DFT results

We ran PBEsol on W₂Ir₃Cu₃ in P4̄m2 (at p = 15 GPa) and found that its volume per atom is 12.9 A^3/atom.
When Ga6As in R-3m is calculated with PET-OMAD-S (machine-learned potential), the volume per atom is 23.3 A^3/atom.
We ran rigid-ion Morse (force field) on MgCoO₂ in P3m1 (remark: not the ground state) and found that its volume per atom is 12.0 A^3/atom.
When InGaSeTe in P3m1 is calculated with PET-OMat-S+D3(BJ) (machine-learned potential), the volume per atom is 29.7 A^3/atom.
We ran vdW-DF-cx on NiAg₂Cu₄ in I4mm (at p = 4 GPa) and found that its volume per atom is 12.6 A^3/atom.
We ran PET-OMAD-S (machine-learned potential) on InCoO₃ in P4mm (at p = 6 GPa) and found that its volume per atom is 10.2 A^3/atom.
In experiments on unstrained Ba2InSbSe5 (Cmc21), the volume is 29.56 Å³/atom (153 K, diffraction). When Ba2InSbSe5 in Cmc21 (-1.5% biaxial strain in the (001) plane) is calculated with CHGNet 0.3.0 (machine-learned potential), the volume per atom is 31.5 A^3/atom.
When NbSnTe4 in P3m1 is calculated with PBE+D3(BJ), the volume per atom is 28.0 A^3/atom.